Calculated properties

skutterudite Ge3Ir2S3
functional: evGW0
calculated electronic band gap: 1.58 eV

Ca2GdO3 [P-3m1]
functional: r2SCAN+rVV10
calculated electronic band gap: 0.00 eV

As8Se3 [R-3m]
functional: r2SCAN+D4
calculated electronic band gap: 0.00 eV

AgZnGaSe3 [Cm]
functional: an optimally tuned hybrid with spin-orbit coupling
calculated electronic band gap: 1.49 eV

CsDyS2 [P63/mmc]
functional: HSE06
remark: 4f levels left out
calculated electronic band gap: 3.07 eV

LiNbO3-type lithium tantalate
functional: HSE06
calculated electronic band gap: 5.42 eV
experimental value: optical gap = 4.7 eV (near-stoichiometric ferroelectric LiTaO3, UV-visible-NIR absorption)

Nd2InNbO7 [Imma]
functional: r2SCAN+rVV10
remark: 4f levels left out
calculated electronic band gap: 3.29 eV

Ho6NpO12 [R-3]
functional: HSE06
remark: 4f levels left out
calculated electronic band gap: 3.82 eV

Rb2DyP5O15 [Cc]
functional: DD-r2SCANH
remark: 4f levels left out
calculated electronic band gap: 9.70 eV

CaIn2O4 [Pnma]
functional: HSE06
calculated electronic band gap: 3.58 eV
experimental value: band gap = 3.2 eV (powder, approximate, RuO2-loaded photocatalyst)

YTeSe [C2/m]
functional: r2SCAN+rVV10
calculated electronic band gap: 0.33 eV

baddeleyite-type scandium oxyfluoride
functional: GW (G₀W₀@r2SCAN)
calculated electronic band gap: 7.45 eV